First-principles data

rutile-type MgF$_2$
functional: HSE06@PBE
computed energy band gap: 9.05 eV
experimental value: band gap 12.4 eV (reflectance)

B$_4$N$_3$As in P3m1
functional: DFT-LDA
mean density of states in a window of roughly ±0.4 eV centred on E$_F$: 0.152 states/eV per atom

Sb$_2$Se$_2$Te in R$\bar{3}$m, P dopant on a Te site (P$_{Te}$), 1 in 7
functional: revPBE+D3(BJ)
remark: doubtful: it includes the strain energy of another functional's geometry
substitution energy: 0.97 eV

SrSiO$_3$ in Pm$\bar{3}$m, neutral Sr monovacancy (V$_{Sr}$), 40-atom cell, from the pure elements
functional: r²SCAN
defect formation enthalpy ΔH$_f$: 8.97 eV